At the TASK level, PbNb₆Se₁₆ in Amm2 shows a density of states within about 0.4 eV of the Fermi energy of 0.337 states/eV per atom.

According to PET-OMat-S (machine-learned potential), AgSnGe2Te4 in P2/m has a Voigt–Reuss–Hill shear modulus of 19.72 GPa, a VRH-averaged elastic modulus E of 52.03 GPa, a Hill-averaged Poisson ratio of 0.319, a polycrystalline longitudinal sound velocity of 3.356 km s⁻¹, a transverse sound velocity vt of the polycrystalline aggregate of 1.730 km s⁻¹ and an elastic-constant Debye temperature TD of 190.4 K.

At the r2SCAN level, Hf3N4 in Pnma shows a Voigt–Reuss–Hill shear modulus of 108.1 GPa, a VRH-averaged elastic modulus E of 278.4 GPa, a Hill-averaged Poisson ratio of 0.288, a polycrystalline longitudinal sound velocity of 5.595 km s⁻¹ and a transverse sound velocity vt of the polycrystalline aggregate of 3.052 km s⁻¹.

At the PBEsol level, Ni₅Ag₃In₄ in P3m1 shows a V/N of 15.1 A^3/atom.

At the PET-MAD-S 1.6 (machine-learned potential) level, SrCa₃Po₄ in Pm3̄m shows a lowest q = 0 optical phonon frequency ν_opt (minus sign if imaginary) of 42.52 cm^-1.

At the PET-OMAD-S (machine-learned potential) level, Ba2CdAs2 in Ibam shows a formation energy per atom of -0.90 eV atom⁻¹.

According to r²SCAN+D3(BJ), C₂₂H₂₄S₂ in P1̄ (3 GPa) has a V/N of 7.8 A^3/atom. Experimentally, C22H24S2 (P-1) at ambient pressure has a volume of 9.79 Å³/atom (300 K, diffraction).

According to r2SCAN, Mg₆AgGa₂ in P6̄2m has a V/N of 19.7 A^3/atom.

At the HSE12 level, K₄Ta₃NbO₁₂ in Im3̄m ((111) plane strained biaxially by -1%) shows a calculated energy band gap of 3.75 eV.

At the r2SCAN level, Hf₃Ru₄Zn in R3̄m (remark: without LO-TO splitting) shows an ω_max(Γ) of 205 cm^-1.

According to MACE-MPA-0 (machine-learned potential), Rb₂K₂AgAuP₂ in Pm ((010) plane strained biaxially by -1.5%) has an E_strained − E_unstrained of 1.658 meV atom⁻¹ and a mean in-plane stress σ∥ (positive = tensile) of -0.601 GPa.

According to AM05, Fe₃Ni in Pm3̄n has a calculated energy band gap of 0.00 eV.